First-principles data

Q: What does DFT-LDA give for AgAl in Pm, #6 (under +1.5% of biaxial strain in the (001) plane) (remark: doubtful: the k-mesh, or the interpolation on it, may be too coarse)?
A: The density of states within about 0.4 eV of the Fermi level is 0.323 states/eV per atom.

Q: What does DFT-LDA give for palladium diarsenide (PdAs$_{2}$) in C2/c, #15?
A: The mean electron mass is 0.20 electron masses.

Task: estimate the GGA-PBEsol result for the (101) face of Zr$_{4}$AuP in P4/mcc, #124 (6.2 Å film).
Answer: work function 3.58 eV

Q: What does GGA-PBE give for InAg$_{3}$ in I4/mmm, #139?
A: The energy of formation is -0.04 eV per atom.

Q: What does PET-OMat-S (machine-learned potential) give for HfMoZrTiO$_{8}$ in P2, #3?
A: The transverse speed of sound in a polycrystal is 2.751 km/s and the elastic Debye temperature is 388.8 K.

Task: estimate the PBE+D3 result for the (100) facet of Ag1 As2 Cu1 S2 in Pmn2$_{1}$ (d$_{slab}$ = 3.9 Å).
Answer: ionization potential 5.15 eV

Q: What does revTPSS give for the (010) face of Ge$_{5}$SSe$_{2}$Te$_{2}$ in Cm, #8 (4.0 Å film)?
A: The ionization potential is 4.94 eV.

Task: estimate the rev-vdW-DF2 result for WMoO$_{6}$ in Pmc2$_{1}$, #26.
Answer: mean electron mass 0.80 electron masses

Q: What does DFT-LDA give for Pb$_{2}$SSe in P4/mmm, #123?
A: The calculated gap between filled and empty levels is 0.000 eV.

Q: What does GGA-PBEsol give for a neutral Ge vacancy in Hf2Ge in I4/mcm (24-atom cell, Hf-rich)?
A: The defect formation energy is 1.31 eV.

Task: estimate the GGA-PBEsol result for the (010) face of WSiGe in Pmmn, #59 (16.0 Å film).
Answer: surface energy 2.26 J/m²

Q: What does PW91 give for Sr3ZrHfSnO9 in Amm2?
A: The mean electron mass is 0.47 electron masses.

Task: estimate the GGA-PBEsol result for the (11-20) surface of ferroelectric LiNbO3 in R3c (5.1 Å film) (remark: doubtful: it includes the strain energy of another functional's geometry).
Answer: surface energy 1.08 J/m²

Task: estimate the r2SCAN+D3(BJ) result for Ga$_{2}$AsSb in P3m1, #156.
Answer: calculated gap between filled and empty levels 0.000 eV

Task: estimate the HSE06@PBE result for Ge$_{3}$SnSi$_{2}$N$_{8}$ in P1, #1.
Answer: calculated band gap 3.17 eV

Q: What does revPBE give for trinickel disulphide (Ni$_{3}$S$_{2}$) in R32, #155?
A: The energy of formation is -0.28 eV per atom.
Experimentally, it has a formation enthalpy of -216 kJ/mol, or -0.4477 eV/atom (298.15 K, high-temperature oxide-melt solution calorimetry).

Task: estimate the SCAN result for a neutral Na-on-Nb antisite in KNaSbNbO6 in F-43m (40-atom cell, from the pure elements) (remark: doubtful: it includes the strain energy of another functional's geometry).
Answer: defect formation energy 13.36 eV

Task: estimate the AM05 result for In4SbAs2P in P-42m (remark: doubtful: it includes the strain energy of another functional's geometry).
Answer: energy of mixing from In4As3P and In4Sb3P in the P-43m structure 13.34 meV/atom

Task: estimate the GGA-PBE result for the (11-20) surface of HfWVC3 in P3m1 (7.8 Å film).
Answer: mean distance to the nearest neighbour 2.050 Å, distance between the film's outermost nuclei 6.382 Å and shortest distance between two atoms 1.872 Å

Task: estimate the GGA-PBEsol result for cobalt metal (Co) in Fm$\bar{3}$m, #225.
Answer: net moment 1.65 μB per atom
When it is measured, the saturation moment per atom is 1.75 μB (fcc).

Q: What does GGA-PBEsol give for Al$_{2}$PSb in R3m, #160?
A: The volume is 24.6 Å³ per atom.

Task: estimate the HSE06@PBE result for the (110) face of chalcopyrite cadmium germanium diphosphide in I$\bar{4}$2d, #122 (10.1 Å film).
Answer: calculated band gap 1.56 eV
As measured, bulk CdGeP2 (I-42d) has a band gap of 1.7 eV (single crystal, absorption edge and electroreflectance).

Q: What does GGA-PBE give for the (100) face of GaAl$_{2}$N$_{2}$As in P2$_{1}$, #4 (10.3 Å film)?
A: The mean distance to the nearest neighbour is 1.995 Å, the distance between the film's outermost nuclei is 9.493 Å and the shortest distance between two atoms is 1.827 Å.

Q: What does GGA-PBE give for PdNi$_{3}$Ge$_{2}$Si$_{2}$ in Pm, #6?
A: The energy of formation is -0.41 eV per atom.